- GeSi2O6 in No. 21, (001)-plane biaxial strain: -1.6%: DFT-PBE theoretical min. direct gap 4.741 eV
- vanadium-gallium (V3Ga) in No. 194: SCAN (remark: doubtful: it includes the strain energy of another functional's geometry) formation enthalpy -0.18 eV per atom
- TiBiFe2O6 in No. 146: PET-OMat-S (machine-learned potential) volume 12.2 A^3/atom
- L12 CoNi3 in Pm-3m: DFT-PBEsol second-order elastic constant C12 182.7 GPa, second-order elastic constant C44 153.0 GPa, highest spin magnetic moment among all atomic sites 1.676 μ_B, ν_VRH 0.291, polycrystalline longitudinal sound velocity 6.322 km s⁻¹, isotropic aggregate VS 3.430 km s⁻¹ [expt.: CoNi3 (alloy, Fm-3m): ordered moment 1.9 μB (for Co, neutron diffuse scattering)]
- InGa4AlP6 in No. 8: DFT-PBEsol formation enthalpy -0.38 eV per atom
- cubic perovskite SrNbO3, +1% uniaxial strain parallel to [001]: PET-OMat-S (machine-learned potential) volume 13.8 A^3/atom [expt.: unstrained SrNbO3 (Pnma): volume 13.07 Å³/atom (diffraction)]
- Mg2ZnO3 in I4/mmm, +1.6% biaxial strain in the (001) plane, other dimensions held: DFT-PBEsol theoretical bandgap energy 2.22 eV
- InGa3Te4 in No. 156, (0001)-plane biaxial strain: +1.5%: DFT (LDA) (remark: doubtful) N(E) within ~0.2 eV of EF 0.026 states/eV per atom
- ZnSnO2 in No. 74: SevenNet-0+D3(BJ) (machine-learned potential) lowest q = 0 optical phonon frequency ν_opt (minus sign if imaginary) 42.97 1/cm
- AlB2N2P in No. 156: MACE-MPA-0 (machine-learned potential) (remark: without LO-TO splitting) highest phonon wavenumber at q = 0 (without LO–TO splitting) 995 1/cm
- LaSb2As3 in No. 187, (10-10)-plane biaxial strain: +1.5%: DFT (LDA) volume 25.6 A^3/atom
- K2PdBr3Cl in Amm2: DFT (LDA) theoretical min. direct gap 1.132 eV
- MgZnO2 in No. 123, +1% uniaxial strain parallel to [100]: PET-OMAD-S (machine-learned potential) volume 9.6 A^3/atom
- monoclinic hafnium(IV) oxide, shear strain of +3.6% between the [100] and [010] directions: DFT-PBE avg. NN distance rNN 2.076 Å, minimum first-shell distance around Hf 2.020 Å, maximum distance from Hf to its first-shell neighbors 2.295 Å
- α-lithium aluminium oxide in No. 166: DFT-PBEsol unit-cell parameter a 2.803 Å, cell parameter along the c axis 14.19 Å, calculated density 3.401 g/cm³, avg. NN distance rNN 1.962 Å, minimum first-shell distance around O 1.915 Å, maximum distance from O to its first-shell neighbors 2.102 Å [expt.: a = 2.799, c = 14.18 Å, density 3.401 g/cm³ (α)]
- WMo7N8 in No. 8: DFT-PBE minimum first-shell distance around W 2.173 Å, maximum distance from W to its first-shell neighbors 2.184 Å